First-principles data

NbRh3 [Pm-3m] was studied in vdW-DF3-opt2, where its energy of formation equals -0.54 eV per atom.
Within HSE06+D3, cubic BeTe [F-43m] is found to have an energy of formation of -0.45 eV per atom.
hexagonal Be [P6_3/mmc] was studied in r²SCAN0, where its volume equals 7.9 Å³ per atom. As measured, it has a volume of 8.11 Å³/atom (diffraction).
Within DFT (r2SCAN), cubic Tl3VS4 [I-43m] is found to have an energy of formation of -0.74 eV per atom.